Computed values

At the hybrid DFT (HSE06) level, wurtzite ZnTe in P63mc shows a calculated band gap of 2.3 eV. When ZnTe (P63mc) is measured, the band gap is 2.3 eV (nanostructure, micro-photoluminescence of single nanowires at room temperature). According to rSCAN, WC-type NbN in P-6m2 has a N(E) within ~0.4 eV of EF of 0.107 states/eV per atom. According to HSE06@PBE, zinc-blende CdS in F-43m (+2.4% uniaxial strain along [111]) has a calculated band gap of 1.9 eV. Experiment gives unstrained CdS (sphalerite, F-43m) a band gap of 2.4 eV. At the DFT (PBEsol) level, α-CsHF2 in I4/mcm shows a hole eff. mass (directional harmonic avg.) of 2.564 m0, an isotropic shear modulus μ (Hill approximation) of 8.36 GPa, a Young's modulus (Voigt–Reuss–Hill average) of 22.25 GPa, an elastic stiffness c11 of 30.95 GPa, an elastic stiffness c12 of 19.25 GPa and an elastic stiffness c13 of 14.03 GPa. At the GW (G₀W₀@PBE) level, cubic Ga3AlP4 in #215 shows a calculated band gap of 2.1 eV. According to DFT (PBEsol), cubic magnesium silicide (-1.5% [110] uniaxial strain) has an aggregate shear-wave velocity VS of 4.704 km s⁻¹ and a Debye temperature ΘD from the average sound velocity of 561.5 K. In experiments on unstrained Mg2Si (Fm-3m), the Debye temperature is 450 K (300 K). According to DFT-LDA, AlBNAs in R3m has a cell volume per atom of 12 Å³/atom. According to DFT (PBEsol), c-boron nitride (+3.6% [001] uniaxial strain) has a bulk modulus B of 353 GPa. As measured, unstrained BN (zincblende, F-43m) has a bulk modulus of 382 GPa (angle-dispersive XRD). According to DFT (PBEsol), rhombohedral barium carbonate in #160 (+3% [0001] uniaxial strain) (remark: doubtful) has a hole eff. mass (directional harmonic avg.) of 2.410 m0. According to LAK, B2 HgLi has a ΔHf of -0.2 eV atom⁻¹. Measurements on HgLi (Pm-3m) find a formation enthalpy of -88 kJ/mol. According to DFT (PBEsol), B2 AuLu in Pm-3m has a cell volume per atom of 21 Å³/atom. As measured, it has a volume of 21.35 Å³/atom (diffraction). According to DFT (PBEsol), half-Heusler titanium cobalt antimonide (-1.2% (001) biaxial strain) has a min. optical phonon freq. at Γ (imag. as negative) of 233.2 cm^-1, a mean electronic dielectric constant ε∞ of 19.66, a direction-averaged lattice contribution to the thermal conductivity at 300 K of 26.60 W/(m·K), a lattice thermal conductivity κ⊥ (normal to c) at 300 K of 27.07 W/(m·K), a c-axis component of the lattice thermal conductivity tensor at 300 K of 25.65 W/(m·K) and a mean κ_lat of the monoisotopic crystal at T = 300 K of 27.26 W/(m·K). Experimentally, unstrained TiCoSb (F-43m) has a thermal conductivity of 25 W/(m K) (300 K) and a thermal conductivity of 19 W/(m K) (polycrystal, 295 K).